TaSi₂ (space group No. 139) was studied in DFT (r2SCAN), where its E_form equals -0.38 eV atom⁻¹. As measured, TaSi2 (hexagonal, P6222) has a formation enthalpy of -28.5 kcal/mol (298 K). CaLu3ON3 (space group P4/mmm) was studied in hybrid DFT (HSE06), where its computed minimum direct band gap equals 1.21 eV. Within DFT (r2SCAN), CsCuPdF₅ (space group No. 74) is found to have an atomic volume of 16.6 Å^3/atom. Within DFT (r2SCAN), MnCo₂B₂ (space group No. 65) is found to have an atomic volume of 9.2 Å^3/atom. Nb₂IrB₂ (space group No. 128) (spin-unpolarized) was studied in DFT-PBE, where its atomic volume equals 12.1 Å^3/atom. Within DFT (r2SCAN), La2ReO5N (space group Pc) is found to have a crystal density of 6.79 g cm⁻³, a decomposition energy (negative if stable) of 59 meV atom⁻¹ and a crystal binding energy relative to isolated atoms of 6.49 eV atom⁻¹. MgZnBe4N4 (space group R-3m) was studied in DFT-PBE, where its E_form equals -0.80 eV atom⁻¹. SrMgH₄ (space group No. 36) was studied in DFT-PBE, where its atomic volume equals 12.6 Å^3/atom. CsKCoO₃ (space group No. 40) was studied in DFT (r2SCAN), where its net magnetization equals 0.00 μ_B/atom. Within DFT (r2SCAN), KTiCl3 (space group Pnma) is found to have a net magnetization of 0.00 μ_B/atom. Within DFT-PBE, GdNi3Sn2 (space group P6/mmm) is found to have a crystal density of 8.79 g cm⁻³, a decomposition energy (negative if stable) of 106 meV atom⁻¹, a crystal binding energy relative to isolated atoms of 4.39 eV atom⁻¹ and an electronic DOS g(EF) of 0.79 per eV per atom. MgSnN₂ (space group No. 26) was studied in DFT (r2SCAN), where its E_form equals -0.50 eV atom⁻¹. YP₂ (space group No. 62) was studied in DFT (r2SCAN), where its atomic volume equals 19.0 Å^3/atom. Within DFT-PBE, Tl2MnGeTe4 (space group I-42m) is found to have an atomic volume of 32.4 Å^3/atom. In experiments on it, the volume is 30.70 Å³/atom (175 K, diffraction). SrVHO₂ (space group No. 123) (double counting: following, kelvin: 600) was studied in PBEsol+DMFT at 600 K, where its minimum of the magnetic-ion character at the VBM and at the CBM (DMFT, 0 if gapless or if the gap is set by a wide band) equals 0.0 %. CaFe₂TeF₄ (space group No. 166) was studied in r2SCAN+U, where its E_form equals -2.41 eV atom⁻¹. ZrIr2Cu (space group I4/mmm) was studied in DFT (r2SCAN), where its net magnetization equals 0.00 μ_B/atom. Pu₂RuCd (space group No. 123) was studied in DFT-PBE, where its maximum magnetic moment on an individual atom equals 5.42 μ_B, its magnetization equals 0.58 T, its abs((N_↑ − N_↓)/(N_↑ + N_↓)) at EF equals 45 % and its energy of the lowest non-ferromagnetic order relative to the ferromagnetic state equals -13 meV per magnetic atom. Within r2SCAN+rVV10, LiPbF₃ (space group No. 173) is found to have a computed band gap Eg of 5.52 eV. Li₂SrGeO₄ (space group No. 40) was studied in hybrid DFT (HSE06), where its atomic volume equals 12.0 Å^3/atom. Na₃Y₃C₂Cl₄ (space group No. 164) was studied in DFT (r2SCAN), where its atomic volume equals 19.9 Å^3/atom. Within DFT (r2SCAN), Li₂CaGe (space group No. 216) is found to have a computed band gap Eg of 0.42 eV. HfW₂N₄ (space group No. 58) was studied in DFT (r2SCAN), where its atomic volume equals 11.3 Å^3/atom. HgV2O6 (space group C2/m) was studied in DFT-PBE, where its crystal density equals 4.74 g cm⁻³, its decomposition energy (negative if stable) equals -32 meV atom⁻¹ and its crystal binding energy relative to isolated atoms equals 5.20 eV atom⁻¹. Within DFT (r2SCAN), Li₂Ag₂SiTe₄ (space group No. 68) is found to have an E_form of -0.45 eV atom⁻¹. Cs₂FeInF₆ (space group No. 225) was studied in DFT (r2SCAN), where its net magnetization equals 0.00 μ_B/atom. Within DFT (r2SCAN), Mn₃Os (space group No. 1) is found to have a crystal density of 10.19 g cm⁻³, a decomposition energy (negative if stable) of -2 meV atom⁻¹, a crystal binding energy relative to isolated atoms of 4.54 eV atom⁻¹ and an electronic DOS g(EF) of 0.58 per eV per atom. Ba₂AsI (space group No. 166) was studied in DFT-PBE, where its net magnetization equals 0.00 μ_B/atom. Within r2SCAN+rVV10, ordered PbSn₀.₅Ge₀.₅Te₂ (space group No. 123) is found to have a net magnetization of 0.00 μ_B/atom. CaPd2AuGe (space group P4/nmm) was studied in DFT (r2SCAN), where its net magnetization equals 0.00 μ_B/atom. Within hybrid DFT (HSE06), Ca₂SeBr₂ (space group No. 164) is found to have a computed minimum direct band gap of 4.90 eV. Mg₂BN₂Br (space group No. 15) was studied in DFT (r2SCAN), where its net magnetization equals 0.00 μ_B/atom.